DFT results

CrH2 (Fm-3m), same cell size and shape as VH2
functional: MACE-MPA-0 (machine-learned potential)
speed of sound (longitudinal, polycrystalline): 5.389 km/s
vt (polycrystal): 3.626 km/s
Debye temperature (elastic): 640.6 K

Pb4SSe2Te (R3m), ε_biax = -1% in the (0001) plane
functional: PBE
cell volume per atom: 30.2 A^3/atom

Al5Ti (P-3m1)
functional: LDA
cell volume per atom: 15.8 A^3/atom

diamond-cubic Ge (Fd-3m)
functional: GFN1-xTB (tight binding)
bulk elastic modulus: 69 GPa
observed: bulk modulus 75 GPa (4-coordinated)

B2 MgRh
functional: SCAN
cell volume per atom: 14.6 A^3/atom
observed: volume 14.88 Å³/atom (diffraction)

cubic Ag2O, ε_biax = -0.5% in the (001) plane
functional: PBEsol
calculated E_gap: 0.00 eV
observed: unstrained Ag2O (Pn-3m): band gap 1.2 eV (approximate value)

SiO2 (Fd-3m), +2% (110) biaxial strain, out-of-plane dimension fixed
functional: BKS (force field)
strain energy Es: 15.95 meV atom⁻¹
half-trace of the in-plane stress tensor (compression negative): 7.279 GPa

NiPtCoFe (Pmmm)
functional: PBE
electronic density of states near the Fermi level (within about 0.2 eV): 0.679 states/eV per atom
spin polarization near the Fermi level: -41.12 %
maximum local spin moment: 2.837 μB

WSeTe, sheet, +2% biaxial strain in its plane
functional: CHGNet 0.3.0 (machine-learned potential)
strain energy Es: 7.702 meV atom⁻¹
mean in-plane 2D stress (positive = tensile): 1.705 N/m

ZnMgSi2As4 (I-4), uniaxial [110] strain of -3.6%
functional: HSE06@PBE
calculated minimum direct band gap: 1.750 eV

BaGeO3 (R32)
functional: PBE+D3
cell volume per atom: 14.9 A^3/atom

ZnCrNiO4 (Imma)
functional: PBE+U
magnetic moment: 0.57 μ_B/atom

Ca2SrF6 (I4/mmm), uniaxial [100] strain of +1.5%
functional: HSE06@PBE
calculated minimum direct band gap: 9.365 eV

Fe7Co (Im-3m)
functional: PBE
lattice parameter a: 5.698 angstrom
mass per unit volume: 8.075 g/cm3
average nearest-neighbor distance: 2.467 angstrom

MgCo6Ga6 (P6/mmm)
functional: PBEsol
electronic density of states near the Fermi level (within about 0.4 eV): 0.966 states/eV per atom
spin polarization near the Fermi level: -49.75 %
maximum local spin moment: 0.566 μB

SnGe (F-43m)
functional: PET-OMAD-S (machine-learned potential)
ΔE (vs. P2/c phase): -67.81 meV atom⁻¹

Cd4P6ICl (C2), ε_biax = -1.6% in the (010) plane
functional: CHGNet 0.3.0 (machine-learned potential)
strain energy Es: 0.953 meV atom⁻¹
half-trace of the in-plane stress tensor (compression negative): -0.405 GPa

Ga4InAlN6 (Cm), sheared by +0.75% between the [100] and [010] axes
functional: PBE
average nearest-neighbor distance: 1.953 angstrom
min. Al–1NN distance: 1.900 angstrom
longest Al–neighbour distance in the first coordination sphere: 1.932 angstrom

Zn3Sb2O8 (C2/c)
functional: MACE-MPA-0 (machine-learned potential)
lowest optical phonon frequency at Γ (imaginary shown as negative): 34.25 cm⁻¹

SiSn (Cm)
functional: GFN1-xTB (tight binding)
cell volume per atom: 26.8 A^3/atom

Pb2Cs2Br3Cl3 (R-3m), ε_biax = +1% in the (0001) plane
functional: SevenNet-0 (machine-learned potential)
cell volume per atom: 40.9 A^3/atom

ZnNiK2F6 (P4/mmm)
functional: r2SCAN
maximum local spin moment: 1.740 μB

anatase-type ZrO2 (I4_1/amd), ε_biax = +2% in the (001) plane
functional: BLYP
remark: without LO-TO splitting
highest phonon wavenumber at q = 0 (without LO–TO splitting): 541 cm⁻¹
observed: unstrained ZrO2 (monoclinic, P21/c): highest zone-centre phonon 753 cm⁻¹ (powder, Raman spectroscopy)

Gd2GeSi (Amm2)
functional: PBEsol
cell volume per atom: 22.1 A^3/atom